Calculated properties

rev-vdW-DF2 run on monoclinic Al2GaAs2Sb (space group Cm) finished: hole effective mass (harmonic mean over directions) = 0.138 m_0
MACE-MPA-0 (machine-learned potential) run on orthorhombic ZnTaHf (space group Fmmm) finished: bulk modulus B0 = 134 GPa
PET-MAD-S 1.6 (machine-learned potential) run on trigonal MgRaSbH (space group P3m1) finished: bulk modulus B0 = 34 GPa
r²SCAN run on RbLi2InBr4Cl2 (space group P-1) finished: density ρ = 3.223 g/cm^3, average distance from each atom to its closest neighbor = 2.656 Å, a = 6.668 Å, lattice constant b = 6.696 Å, c = 8.628 Å, average distance between Cl and its 3 nearest neighbours = 2.551 Å
HSE12 run on RuCoNiAl3 (space group P4mm), +2% biaxial strain in the (001) plane finished: DOS near EF (about ±0.2 eV) = 0.174 states/eV per atom, total energy per atom referenced to zero strain = 12.03 meV per atom, mean in-plane stress (negative in compression) = 7.780 GPa
GGA-PBEsol run on Ta2W4Mo (space group R-3m) finished: cell volume per atom = 16.1 Å3/atom
MACE-MPA-0 (machine-learned potential) run on cubic Bi3Ir4Hf4Sb (space group P-43m) finished: Hill shear modulus = 62.22 GPa, Young's modulus (Voigt–Reuss–Hill average) = 163.8 GPa, Γ-point frequency of the computational cell's topmost phonon branch = 170.8 1/cm, mixing energy relative to HfIrSb and HfIrBi in the F-43m structure = 2.759 meV per atom, ν (Hill average) = 0.317, vL (polycrystal) = 4.078 km s⁻¹
GGA-PBEsol run on tetragonal Sc2Te (space group I4/mmm) finished: cell volume per atom = 21.9 Å3/atom
HSE06 run on epsilon-SnCu3 (space group Pmmn) finished: calculated Eg = 0.00 eV [lab value: SnCu3 (Cmcm): band gap 0 eV (metallic, no gap)]
r2SCAN0 run on antiperovskite SnCa3O finished: calculated Eg (direct) = 1.139 eV
PET-OMAD-S (machine-learned potential) run on beta-strontium bromide (space group Fm-3m) finished: directionally averaged lattice thermal conductivity κL at 300 K = 1.336 W/mK, average κL at 300 K (isotopically pure) = 1.338 W/mK
r2SCAN+D3(BJ) run on cubic N2H8AtCl (space group F-43m), at 1.5 GPa (remark: without LO-TO splitting) finished: ω_max(Γ) = 3262 1/cm
vdW-DF2 run on orthorhombic Ta3CN2 (space group Amm2) finished: cell volume per atom = 12.5 Å3/atom
LDA run on tetragonal NiCoIr2 (space group I-4m2) finished: cell volume per atom = 12.0 Å3/atom
vdW-DF-cx run on BaCo2Sn2 (space group I4/mmm) finished: DOS near EF (about ±0.2 eV) = 0.813 states/eV per atom, spin polarization P close to the Fermi level = 15.36 %, maximum spin magnetic moment on a single atom = 0.460 Bohr magnetons
HSE06 run on tetragonal ZrFe4Si3 (space group P4/mmm) finished: lowest zone-center optical phonon frequency (negative if imaginary) = 186.4 1/cm
LDA run on monoclinic ordered Mg0.5Cd0.25Zn0.25Se (space group Cm), +1.6% (001) biaxial strain finished: calculated Eg (direct) = 1.294 eV
PET-MAD-S 1.6 (machine-learned potential) run on cubic MgSiF6 (magnesium hexafluorosilicate) (space group Fm-3m) finished: formation energy = -3.62 eV/atom
PET-OMAD-S (machine-learned potential) run on GaSb (gallium antimonide), at 3 GPa finished: cell volume per atom = 27.0 Å3/atom
LDA run on tetragonal AlRu2Ge (space group P4/mmm) finished: DOS near EF (about ±0.4 eV) = 0.478 states/eV per atom
optPBE-vdW run on orthorhombic NiV2Si2 (space group Immm) finished: formation energy = -0.42 eV/atom
GGA-PBEsol run on cubic AgLiPtSb (space group F-43m) finished: cell volume per atom = 16.7 Å3/atom
HISS run on Zr3Cu4Si2 (space group P-62m) finished: calculated Eg = 0.00 eV
r²SCAN run on cubic Cu2AgTa (space group Fm-3m) finished: DOS near EF (about ±0.2 eV) = 0.376 states/eV per atom, Fermi velocity averaged over the Fermi surface = 4.720 10⁵ m/s, isotropically averaged Drude plasma energy = 4.061 eV, ρ × λ (directional average) = 15.36 10⁻¹⁶ Ω m²
rMS-RPBEl run on tetragonal Al5In2Sb7 (space group I-4m2) finished: hole effective mass (harmonic mean over directions) = 0.167 m_0
r2SCAN0 run on monoclinic Sn3Pb3Se2Te4 (space group C2/m), +1.5% (010) biaxial strain finished: calculated Eg = 1.17 eV
r²SCAN run on tetragonal NiYSiN (space group P4/nmm) finished: formation energy = -1.25 eV/atom
r²SCAN run on tetragonal InBN2 (space group P-4m2), uniaxial [001] strain of +1.5% finished: a = 2.920 Å, c = 4.730 Å, density ρ = 6.326 g/cm^3, average distance from each atom to its closest neighbor = 1.787 Å, shortest center-to-vertex distance in the B coordination polyhedron = 1.675 Å, maximum first-shell bond length around boron = 1.675 Å
EAM (force field) run on orthorhombic Pt3NiTa6 (space group Amm2), -1.5% (100) biaxial strain finished: cell volume per atom = 16.5 Å3/atom
HISS run on hexagonal SnCuSc (space group P63mc) finished: DOS near EF (about ±0.2 eV) = 0.118 states/eV per atom
LDA run on Au3NbSe4 (space group P-43m) (remark: without LO-TO splitting) finished: ω_max(Γ) = 258 1/cm
GGA-PBEsol run on tetragonal In2AgNb (space group P4/mmm) finished: lowest zone-center optical phonon frequency (negative if imaginary) = 104.2 1/cm, e-ph resistivity at 300 K (I ∥ ab) = 11.01 uOhm cm, phonon-limited electrical resistivity ρc at 300 K = 9.681 uOhm cm, electron-phonon mass enhancement parameter λ = 0.150, electron mean free path at 300 K = 21.74 nm